{"formula": "monoclinic C5Cl2BrI2N", "sg": "No. 14", "xc": "DFT (LDA)", "bulk modulus B [GPa]": 15}
{"formula": "HfPd2Te3Se3", "sg": "P3m1", "case": "on the lattice of PtPd2Te3Se3", "xc": "DFT (r2SCAN)", "calculated bandgap energy [eV]": 0.00}
{"formula": "CrNi5", "sg": "Cmmm", "xc": "DFT (LDA)", "DOS near EF (about ±0.2 eV) [states/eV per atom]": 1.413, "spin polarization around the Fermi energy [%]": 12.81, "largest atomic spin magnetic moment [μB]": 0.642}
{"formula": "tetragonal Nb4CrMoB4", "sg": "No. 83", "xc": "OFR2", "ΔHf [eV/atom]": -0.68}
{"formula": "Fe2Co5", "sg": "Immm", "xc": "MACE-MPA-0 (machine-learned potential)", "bulk modulus B [GPa]": 153}
{"formula": "orthorhombic ZnSiN2", "sg": "Pna21", "xc": "WC", "hole effective mass mh* harmonically averaged over directions [m_0]": 1.198}
{"formula": "orthorhombic Nb6V5Ni", "sg": "No. 71", "xc": "SevenNet-0 (machine-learned potential)", "remark": "without LO-TO splitting", "highest optical phonon frequency at Γ [cm-1]": 211}
{"formula": "orthorhombic LiMgFeO3", "sg": "No. 44", "case": "+1.5% uniaxial strain parallel to [001]", "xc": "DFT (r2SCAN)", "V/N [A^3/atom]": 9.0}
{"formula": "FeB-type TiSi", "sg": "Pnma", "case": "+4.5% shear strain between [010] and [001]", "xc": "rev-vdW-DF2", "calculated bandgap energy [eV]": 0.00, "experiment": "unstrained TiSi (Pnma): band gap 0 eV (metallic, no gap)"}
{"formula": "hexagonal Co3Ni", "sg": "No. 194", "case": "-0.8% uniaxial strain parallel to [1-100]", "xc": "DFT-PBEsol", "DOS near EF (about ±0.2 eV) [states/eV per atom]": 0.675, "spin polarization around the Fermi energy [%]": -53.48, "largest atomic spin magnetic moment [μB]": 1.616, "strain energy per atom [meV/atom]": 0.660, "uniaxial normal stress (compression negative) [GPa]": -2.653}
{"formula": "orthorhombic MnFe", "sg": "No. 51", "xc": "DFT-PBEsol", "DOS near EF (about ±0.2 eV) [states/eV per atom]": 1.161, "⟨vF⟩ [10⁵ m/s]": 3.106}
{"formula": "trigonal FePb2C6N6", "sg": "No. 147", "xc": "DFT (LDA)", "remark": "doubtful", "hole effective mass mh* harmonically averaged over directions [m_0]": 1.401}
{"formula": "orthorhombic TaMoAsP", "sg": "No. 44", "xc": "PBEsol+DMFT", "largest local d moment surviving at long times in the paramagnet [μB]": 0.091, "largest instantaneous d-shell magnetic moment [μB]": 1.737, "quasiparticle mass renormalization": 1.051}
{"formula": "hexagonal Co6BGa2", "sg": "No. 189", "case": "spin polarisation off", "xc": "MS-B86bl", "DOS near EF (about ±0.2 eV) [states/eV per atom]": 1.645}
{"formula": "rhombohedral TaSn2S6", "sg": "No. 148", "case": "in the VSn2S6 lattice", "xc": "r2SCAN+D3(BJ)", "mean NN distance [angstrom]": 2.480, "average distance from the Ta site to its 6 nearest neighbors [angstrom]": 2.454}
{"formula": "orthorhombic C3H3BrO2", "sg": "No. 36", "case": "pressurized to 3 GPa", "xc": "r2SCAN+D3(BJ)", "V/N [A^3/atom]": 10.2, "experiment": "C3H3BrO2 (Cmc21) at ambient pressure: volume 12.60 Å³/atom (291 K, diffraction)"}